r2SCAN+rVV10 gives α-OsP$_{4}$ (No. 14) a compression modulus of 181 GPa.
PBE gives MgAg$_{2}$Sn (No. 51) a compression modulus of 65 GPa.
r²SCAN gives SrIr$_{2}$GeSi (No. 129) (non-spin-polarized) a compression modulus of 110 GPa.
r²SCAN predicts that TiAl3-type VPd$_{3}$ has a compression modulus of 185 GPa. Measurements on VPd3 (alloy, Fm-3m) find a bulk modulus of 179.7 GPa (ultrasonic sound velocities at 10 MHz).